First-principles data

crystal; symmetry; case; method; remark; result; experimental value
F2I3KPb; I4mm; -; r²SCAN; -; ΔHf -1.58 eV per atom; -
silver yttrium selenide (AgYSe2); R-3m; -; r²SCAN; -; calculated Eg 1.97 eV; -
radium iron sulfide (RaFe4S7); P1; -; r²SCAN; -; magnetic moment 0.00 μB/atom; -
As4GeTe7; P3m1; -; optB86b-vdW; -; ΔHf -0.02 eV per atom; -
Tl2CdGeTe4; I-42m; -; HSE; -; calculated smallest valence-to-conduction band separation at the same k-point 0.97 eV; -
O4RhSb; P-421m; -; DD-r²SCANH with spin-orbit coupling; -; bandgap difference (lowest direct − fundamental, DD-r2SCANH) 0.03 eV; -
cesium tantalum selenide (Cs3TaSe5); P63/m; -; HSE; -; calculated Eg 0.00 eV; -
potassium osmium chloride (KOsCl6); C2/m; -; r²SCAN+rVV10; -; ΔHf -1.13 eV per atom; -
ordered W0.5Mo0.5NiSi; Cmc21; -; r²SCAN; -; "shear modulus of elasticity 151 GPa; E 384 GPa"; -
beryllium aluminum molybdenum oxide (Be4Al5Mo3O16); Pm; -; r²SCAN; the magnetic order is undecided; "highest magnetic moment on any atom 1.67 Bohr magnetons; spontaneous magnetization 0.14 T; min(E_non-FM) − EFM -38 meV per magnetic atom"; -
Fe4O5; Cmcm; -; r²SCAN; the magnetic order is undecided; "highest magnetic moment on any atom 3.68 Bohr magnetons; spontaneous magnetization 0.58 T; abs(P(EF)) 24 %; min(E_non-FM) − EFM -96 meV per magnetic atom"; -
KYSn intermetallic; Pnma; NSP calculation; GGA-PBE; -; "ρ 3.80 g/cc; atomization energy per atom 3.09 eV per atom"; -
calcium copper zinc arsenide (Ca2CuZn2As3); P63/mmc; -; DD-RSH-CAM with spin-orbit coupling; -; calculated energy by which the lowest direct gap exceeds the band gap with the DD-RSH-CAM functional 0.02 eV; -
CsTlHfO3; Ama2; -; HSE; -; calculated Eg 3.85 eV; -
AgTiF6; C2; -; r²SCAN+U; -; mean atomic volume 14.3 A^3/atom; AgTiF6 (P-1): volume 14.10 Å³/atom (diffraction)
BrI2Li3; P42/mmc; -; GGA-PBE; -; mean atomic volume 38.4 A^3/atom; -